When TaNiSi [F-43m] is calculated with WC, the density of states within about 0.2 eV of the Fermi level is 0.730 states/eV per atom and the mean Fermi velocity is 3.798 10⁵ m/s.
We ran SevenNet-0+D3(BJ) (machine-learned potential) on MgNb2O6 [P2/c, monoclinic] (remark: without LO-TO splitting) and found that its highest zone-center phonon frequency is 898 cm-1. Measurements on MgNb2O6 (Pbcn) find a highest zone-centre phonon of 906.8 cm⁻¹ (powder, doped, Raman).
When Fe3Co2Pd [Cmmm, orthorhombic] is calculated with DFT (PBE), the density of states within about 0.2 eV of the Fermi level is 0.963 states/eV per atom, the spin polarisation near the Fermi level is -71.06 % and the largest spin moment on one atom is 2.942 μB.
When InGaPSb [Ima2, orthorhombic] is calculated with hybrid DFT (HSE06) (remark: doubtful: it includes the strain energy of another functional's geometry), the energy relative to the Pmm2 order is 3.399 meV/atom.
We ran DFT (r2SCAN) on ordered ZnS0.6Se0.4 [R3m, rhombohedral] and found that its volume is 20.8 Å³/atom.
We ran DFT (LDA) on ReSbBr [P-6m2, hexagonal] and found that its net magnetic moment is 0.13 μB/atom.
When IrNi3GeSi3 [Pm] (+1.5% biaxial strain in the (001) plane) is calculated with revPBE, the density of states within about 0.2 eV of the Fermi level is 0.292 states/eV per atom.
We ran vdW-DF-cx on MoTaSe4 [P-6m2, hexagonal] (remark: doubtful: it includes the strain energy of another functional's geometry) and found that its formation energy is -0.74 eV/atom.
We ran HSE06@PBE on ordered GaP0.2As0.8 [I-4, tetragonal] and found that its calculated smallest direct gap is 1.772 eV. In the lab, GaP0.2As0.8 (alloy, F-43m) shows a band gap of 1.62 eV (300 K).
When Ni4MgGe [P-6m2, hexagonal] is calculated with DFT (LDA), the density of states within about 0.2 eV of the Fermi level is 0.619 states/eV per atom.
When MgZn5O6 [Cm, monoclinic] (uniaxial strain ε = -1% along [100]) is calculated with DFT (PBEsol), the lattice constant a is 11.71 Å, the lattice constant b is 3.260 Å, the lattice constant c is 7.679 Å, the density is 5.235 g/cm³, the mean distance to the nearest neighbour is 1.969 Å and the shortest distance from Zn to its first shell of neighbours is 1.968 Å.
When Hf3GeO8 [Pmm2] is calculated with MACE-MPA-0 (machine-learned potential), the volume is 11.1 Å³/atom.